Simulation summary

Crystal; Symmetry; Case; observed; Theory; Result
V3Ru2CuO12; P-1; -; -; r2SCAN+U; formation energy -1.8 eV/atom
Cd7Cs3; Cmmm; -; -; r²SCAN; "resistivity at 300 K of a square wire 8 nm wide in r2SCAN, with any correction for spin-orbit coupling 185.6 μΩ cm; Drude lifetime of the electrons at 300 K in r2SCAN, with any correction for spin-orbit coupling 3.8 fs; phonon-limited resistivity at 77 K by Ziman's formula in r2SCAN, with any correction for spin-orbit coupling 46.75 μΩ cm; plasma energy in r2SCAN, with any correction for spin-orbit coupling 2.58 eV; rise of the phonon-limited resistivity with temperature at 300 K in r2SCAN, with any correction for spin-orbit coupling 0.336 % per K; ratio of the highest to the lowest resistivity by direction 1.63"
CuAg2SbTe4; I-42m; -; -; r2SCAN+rVV10; bulk modulus 49 GPa
CuGd2O4; I4/mmm; -; electronic permittivity = 5.9 (single crystal, in the basal plane, 300 K, infrared reflectance); r2SCAN+U with independent particles and r2SCAN+U's gap; "electronic permittivity by independent particles 5.72; absorption coefficient at 589 nm 17.94 per μm"
CdBeS2; I-42d; -; -; HSE; formation energy -0.9 eV/atom
zinc-blende InAs; F-43m; -; thermal conductivity = 0.27 W/(cm K) (zincblende), thermal conductivity = 0.27 W/(cm K) (cubic, 300 K); r2SCAN+rVV10; "lattice thermal conductivity along a at 300 K by the Boltzmann equation in r2SCAN 26.83 W/(m K); lattice thermal conductivity along b at 300 K by the Boltzmann equation in r2SCAN 26.83 W/(m K); lattice thermal conductivity along c at 300 K by the Boltzmann equation in r2SCAN 26.83 W/(m K); free path beyond which half of the heat is carried at 300 K by the Boltzmann equation in r2SCAN 429.7 nm; mean lattice thermal conductivity with one isotope of each element at 300 K by the Boltzmann equation in r2SCAN 26.89 W/(m K); share of the heat-carrying phonons' scattering that is by four-phonon collisions at 300 K by the Boltzmann equation in r2SCAN 24.0 %"
InPbIO6; P312; -; -; r²SCAN; magnetic moment 0.0 μB/atom
Sr2CuP2O8; C2/m; -; -; r2SCAN+U; "shear modulus 31 GPa; Young's modulus 82 GPa"
In2Zn3Te6; R3; -; -; HSE; formation energy -0.5 eV/atom
La3SbN2; P21/m; temperature: 300; -; r²SCAN; "lattice thermal conductivity in its best direction at 300 K by the Boltzmann equation in r2SCAN 4.50 W/(m K); mean lattice thermal conductivity with one isotope of each element at 300 K by the Boltzmann equation in r2SCAN 2.36 W/(m K); share of the heat-carrying phonons' scattering that is by four-phonon collisions at 300 K by the Boltzmann equation in r2SCAN 8.4 %; free path beyond which half of the heat is carried at 300 K by the Boltzmann equation in r2SCAN 7.5 nm; lattice thermal conductivity along a at 300 K by the Boltzmann equation in r2SCAN 1.15 W/(m K); lattice thermal conductivity along b at 300 K by the Boltzmann equation in r2SCAN 4.50 W/(m K)"
Zn4MgO5; P3m1; -; -; HSE; magnetic moment 0.0 μB/atom
NaAsTe2; C2; (201) surface; -; r2SCAN+rVV10; surface energy 0.3 J/m2